{"formula": "VCa2O3", "sg": "Immm", "xc": "HSE06", "computed band gap [eV]": 0.4}
{"formula": "InCdAgS3", "sg": "Cm", "xc": "HSE06", "computed band gap [eV]": 1.3}
{"formula": "V2NbC", "sg": "P6_3/mmc", "xc": "r2SCAN", "computed band gap [eV]": 0.0}
{"formula": "ordered AgIn0.5Ga0.5S2", "sg": "I-4", "xc": "HSE06", "computed band gap [eV]": 1.9}
{"formula": "perovskite ScHoO3", "xc": "an optimally tuned hybrid", "remark": "4f levels left out", "computed band gap [eV]": 7.2, "experiment": "ScHoO3 (Pnma): optical gap 5.95 eV (extrapolated as a direct gap, at an unstated temperature, by spectroscopic ellipsometry, on a film)"}
{"formula": "Bi4O4Se3", "sg": "Cm", "xc": "HSE06+D3", "computed band gap [eV]": 1.3}
{"formula": "boron subarsenide (B6As)", "xc": "r2SCAN", "computed band gap [eV]": 2.9, "experiment": "band gap 3.47 eV (0 K, photoluminescence at 8-294 K)"}
{"formula": "LaI2Br", "sg": "Cmcm", "xc": "HSE06+D3", "computed band gap [eV]": 3.0}
{"formula": "In3Y9O2", "sg": "P-3m1", "xc": "r2SCAN", "computed band gap [eV]": 0.0}
{"formula": "ZnAg2SiTe3S", "sg": "Cm", "xc": "r2SCANh", "computed band gap [eV]": 1.0}
{"formula": "ThOS", "sg": "P4/nmm", "xc": "r2SCAN", "computed band gap [eV]": 1.5, "experiment": "optical gap 2.22 eV (at an unstated temperature, by optical absorption, on a single crystal)"}
{"formula": "TaLiO2", "sg": "P6_3/mmc", "xc": "r2SCANh", "computed band gap [eV]": 2.7}
{"formula": "AlYS3", "sg": "Ama2", "xc": "HSE06", "computed band gap [eV]": 3.5}
{"formula": "GaTl3F6", "sg": "Fm-3m", "xc": "HSE06", "computed band gap [eV]": 4.1}
{"formula": "InAgSeS", "sg": "I2_12_12_1", "xc": "HSE06", "computed band gap [eV]": 1.2}
{"formula": "RuCoSrO5", "sg": "C2/c", "xc": "r2SCAN+U", "computed band gap [eV]": 1.0}